DFT (PBE) run on ordered Cd0.625Hg0.125Zn0.25Se [P3m1, trigonal] finished: calculated band gap = 0.16 eV
DFT-LDA run on diopside (CaMgSi2O6) (remark: doubtful) finished: hole mass (harmonic mean over directions) = 2.011 m_e
rev-vdW-DF2 run on MgTiO3 [P4mm, tetragonal] (remark: doubtful) finished: mean electron mass = 1.01 m_e
DFT-LDA run on β-TaNO, (010) plane strained biaxially by -0.8% finished: lattice constant a = 4.890 Å, lattice constant b = 5.032 Å, lattice constant c = 5.109 Å, density = 11.31 g/cm³, mean distance to the nearest neighbour = 2.014 Å, shortest distance from N to its first shell of neighbours = 2.036 Å; vs expt.: TaNO (P21/c): a = 4.968, b = 5.037, c = 5.185 Å (powder, on the paper's own axes)
PET-OMAD-S (machine-learned potential) run on NaLaTi2O6 [I-42m, tetragonal], at p = 4 GPa finished: volume = 11.2 Å³/atom
DFT (PBE) run on TiSiO4 [Cmmm, orthorhombic], (001) plane strained biaxially by -1% (remark: without LO-TO splitting) finished: top optical phonon = 846 cm-1
DFT (PBEsol) run on Al2O3 [Pnnm, orthorhombic] finished: mean electron mass = 0.44 m_e
DFT (PBEsol) run on CuAu-I-type GaAs0.5Sb0.5, (001) plane strained biaxially by +1% finished: lattice constant a = 4.219 Å, lattice constant c = 5.842 Å, density = 5.367 g/cm³, mean distance to the nearest neighbour = 2.540 Å, shortest distance from Sb to its first shell of neighbours = 2.622 Å, longest distance from Sb to its first shell of neighbours = 2.622 Å